DFT results

According to LDA (VWN), TaW$_2$ (No. 164) has a D(E) averaged from about 0.2 eV below to about 0.2 eV above E$_F$ of 0.445 states/eV per atom and an average v$_F$ of 7.396 10⁵ m/s.
According to PBE, Ni$_3$Ta$_2$Si (No. 194) has a heat of formation of -0.47 eV/atom.
At the PET-OMAD-S (machine-learned potential) level, Ta$_2$CSi (No. 166) shows a mean atomic volume of 13.7 Å3/atom.
At the MACE-MPA-0 (machine-learned potential) level, B-niobia (No. 15) shows a mean atomic volume of 12.8 Å3/atom. When it is measured, the volume is 11.91 Å³/atom (diffraction).
According to LDA, Mg$_2$SiGeO$_6$ (No. 146) (+1% (0001) biaxial strain) has a strain-induced change in total energy of 2.672 meV/atom and a half-trace of the in-plane stress tensor (compression negative) of 5.068 GPa.
At the MS2 level, ordered SnS$_{1.5}$Se$_{0.5}$ (No. 156) (external pressure of 1.5 GPa) (remark: doubtful) shows a D(E) averaged from about 0.2 eV below to about 0.2 eV above E$_F$ of 0.115 states/eV per atom.
At the LDA level, hexagonal close-packed titanium (under uniaxial strain of +1% in the [1$\bar{1}$00] direction) (remark: doubtful) shows an average v$_F$ of 2.546 10⁵ m/s.
According to PBE+U, CrMoCa$_2$O$_6$ (No. 123) has a mean atomic volume of 12.1 Å3/atom.
At the PBEsol level, ordered AlP$_{0.5}$As$_{0.5}$ (No. 31) (using the Ga$_2$PAs cell parameters) shows a hole conductivity effective mass (directional harmonic mean) of 0.345 m0.
According to r2SCAN, ordered Hf$_{0.8}$Zr$_{0.2}$N (No. 166) (external pressure of 5 GPa) has a calculated band gap E$_g$ of 0.00 eV.
According to PBE+U, Ni$_6$Ba$_4$SO$_{16}$ (No. 42) has a mean atomic volume of 17.4 Å3/atom.
At the rVV10 level, Ge$_2$Sc$_2$Te$_5$ (No. 164) (+2.4% (0001) biaxial strain) shows a strain-induced change in total energy of 8.153 meV/atom and a half-trace of the in-plane stress tensor (compression negative) of 1.772 GPa.
At the PBEsol level, Br2 Cl4 K2 Ti1 (Imm2) shows a mean atomic volume of 27.1 Å3/atom.
At the PBE level, ordered Ge$_{0.2}$Si$_{0.8}$C (No. 160) shows an electron band mass of 0.38 m0.
At the PET-MAD-S 1.6 (machine-learned potential) level, tantalum tetratelluride (No. 124) (ε$_{biax}$ = -3.6% in the (001) plane, all other strains zero) shows a min. optical phonon freq. at Γ (imag. as negative) of 52.53 1/cm.
According to PBE, an ultrathin sheet of WNbS$_2$Se$_2$ (remark: doubtful) has an E$_{vac}$ − E$_F$ of 5.32 eV.